With r²SCAN, we obtain for Zr4N2O5 (I4cm) an a-axis lattice constant of 10.21 Å, a c of 10.09 Å, a volumetric mass density of 5.973 g/cm³, an average nearest-neighbor distance of 2.159 Å, a minimum first-shell coordination distance d_min of O of 2.142 Å and a longest center-to-vertex distance in the O coordination polyhedron of 2.295 Å.

With r²SCAN, we obtain for Ga2 Mg4 N1 (I41/amd) an a-axis lattice constant of 4.219 Å, a c of 25.24 Å, a volumetric mass density of 3.705 g/cm³ and an average nearest-neighbor distance of 2.282 Å.

Calculations on As1 B2 In2 N3 (Imm2) with r²SCAN yield an a-axis lattice constant of 3.302 Å, a b of 9.515 Å, a c of 6.788 Å, a volumetric mass density of 5.734 g/cm³ and an average nearest-neighbor distance of 1.739 Å.

With r2SCAN+rVV10, we obtain for C4 Ge3 Si1 (P-6m2) (-1% uniaxial strain parallel to [11-20]) an a-axis lattice constant of 3.183 Å, a c of 13.77 Å, a volumetric mass density of 4.066 g/cm³, an average nearest-neighbor distance of 1.830 Å, a minimum first-shell coordination distance d_min of Si of 1.829 Å and a longest center-to-vertex distance in the Si coordination polyhedron of 1.838 Å.

In experiments on C4H10N4O2 (P21/c), a = 4.883, b = 5.197 Å (single crystal, 295 K, single-crystal X-ray diffraction, on the paper's own axes). Calculations on C4H10N4O2 (P21/c) with HSE06+D3 yield an a-axis lattice constant of 4.969 Å, a b of 4.987 Å, a c of 13.09 Å, a volumetric mass density of 1.527 g/cm³, an average nearest-neighbor distance of 1.085 Å and a β angle of the conventional unit cell of 101.4 deg.

With GGA-PBEsol, we obtain for Ca1 Cu2 Ge1 Te4 (Fmm2) an a-axis lattice constant of 9.148 Å, a b of 9.149 Å, a c of 11.31 Å, a volumetric mass density of 5.265 g/cm³ and an average nearest-neighbor distance of 2.644 Å.

As measured, SnS (orthorhombic, Pnma) has a density of 5.08 g/cm³. With r2SCAN+rVV10, we obtain for SnS (Amm2) an a-axis lattice constant of 3.914 Å, a b of 9.398 Å, a c of 8.354 Å, a volumetric mass density of 4.889 g/cm³ and an average nearest-neighbor distance of 2.611 Å.

Calculations on La4PdPtN4 (Cmmm) with r²SCAN yield an a-axis lattice constant of 5.276 Å, a b of 12.82 Å, a c of 5.277 Å, a volumetric mass density of 8.496 g/cm³ and an average nearest-neighbor distance of 2.217 Å.

Calculations on SnC9Si2 (P-4m2) (+3.6% uniaxial strain along [110]) with r²SCAN yield an a-axis lattice constant of 2.891 Å, a c of 12.72 Å, a volumetric mass density of 4.426 g/cm³, an average nearest-neighbor distance of 1.747 Å, a minimum first-shell coordination distance d_min of C of 1.656 Å and a longest center-to-vertex distance in the C coordination polyhedron of 1.844 Å.

Calculations on gold monosulfide (P21/c) with r2SCAN+D3(BJ) yield an a-axis lattice constant of 6.398 Å, a b of 4.299 Å, a c of 6.437 Å, a volumetric mass density of 9.388 g/cm³, an average nearest-neighbor distance of 2.327 Å and a β angle of the conventional unit cell of 113.7 deg.

With r²SCAN, we obtain for Zr2Ti4GeAs2 (Amm2) an a-axis lattice constant of 3.694 Å, a b of 12.30 Å, a c of 7.029 Å, a volumetric mass density of 6.201 g/cm³, an average nearest-neighbor distance of 2.650 Å and a minimum first-shell coordination distance d_min of Ge of 2.508 Å.

With HSE, we obtain for Al2 Rb2 S1 Se3 (P1) (at 3 GPa) an a-axis lattice constant of 5.831 Å, a b of 6.764 Å, a c of 6.794 Å, a volumetric mass density of 3.730 g/cm³, an average nearest-neighbor distance of 2.578 Å and a minimum first-shell coordination distance d_min of Al of 2.233 Å.